Calculated properties

formula  space group  case  theory  remark  result  observed
PbBi$_2$TiO$_6$  R3, rhombohedral  under biaxial strain of +1% in the (0001) plane  DFT-PBEsol  without LO-TO splitting  highest optical phonon frequency at Γ 595 1/cm  -
LaLuTa$_2$O$_8$  C2, monoclinic  -  DFT-PBE  -  ρ$_{calc}$ 8.549 g/cm³; avg. NN distance r$_{NN}$ 1.984 Å; lattice parameter a 7.103 Å; lattice constant b 11.21 Å; lattice parameter c 5.124 Å; angle β between the conventional lattice vectors a and c 130.1 deg  -
HgNiCl$_4$  -  two-dimensional (2D) nanosheet  DFT-PBEsol  -  maximum site-projected spin moment 1.423 μ_B  -
Ge$_3$Si$_5$  Cmm2, orthorhombic  -  GFN1-xTB (tight binding)  without LO-TO splitting  highest optical phonon frequency at Γ 435 1/cm  -
Na$_2$CoNiO$_4$  P-3m1, trigonal  under biaxial strain of +1.6% in the (0001) plane, other dimensions fixed  DFT-PBEsol  -  DOS within ~0.2 eV of E$_F$ 0.356 states/eV per atom; spin polarization around the Fermi energy 76.35 %; maximum site-projected spin moment 0.738 μ_B; energy relative to the unstrained structure 5.311 meV atom⁻¹; direction-averaged in-plane stress σ$_{ip}$ (positive for tension) 5.746 GPa  -
FeNi3B2  Fmm2  +0.75% biaxial strain in the (100) plane  DFT-PBE  -  net magnetization 0.36 μB/atom  -
rock-salt YSb  Fm-3m, cubic  lattice parameters set to YBi values  MACE-MPA-0 (machine-learned potential)  without LO-TO splitting  highest optical phonon frequency at Γ 125 1/cm  -
InGa$_5$Al$_2$Se$_8$  P3m1, trigonal  under biaxial strain of +3% in the (0001) plane  r²SCAN+D3(BJ)  -  m$_e$* 0.13 m_0  -
Cs2HgI4  P21  -  DFT (LDA)  doubtful  average volume per atom 44.2 Å³/atom  volume 50.80 Å³/atom (diffraction)
LuKTe$_2$  I4/mcm, tetragonal  -  SevenNet-0 (machine-learned potential)  -  formation energy per atom -1.19 eV atom⁻¹  -
Ge3Si11  R3m  -  GFN1-xTB (tight binding)  -  average volume per atom 22.4 Å³/atom  -
SrAu$_5$  P6/mmm, hexagonal  -  DFT-PBEsol  -  calculated bandgap energy 0.00 eV  -
ZrSnPt$_2$S$_8$  C2/m, monoclinic  -  GFN1-xTB (tight binding)  -  m$_h$* (harmonic average over directions) 0.789 m_0; G$_{Hill}$ 15.68 GPa; aggregate Young's modulus Y (VRH) 40.64 GPa; Hill-averaged Poisson ratio 0.296; v$_L$ (polycrystal) 2.995 km/s  -
Ti$_3$Hf$_2$C$_2$N$_3$  R3m, rhombohedral  under biaxial strain of +1.2% in the (0001) plane  PET-OMat-S (machine-learned potential)  -  average volume per atom 11.0 Å³/atom  -
Pb2Hg3Zn3S8  P3m1  -  WC  doubtful: it includes the strain energy of another functional's geometry  formation energy per atom -0.37 eV atom⁻¹  -
In$_4$Se$_3$  Pnnm, orthorhombic  under biaxial strain of +2.4% in the (001) plane  PET-OMAD-S (machine-learned potential)  -  energy relative to the unstrained structure 4.627 meV atom⁻¹; direction-averaged in-plane stress σ$_{ip}$ (positive for tension) 1.124 GPa  -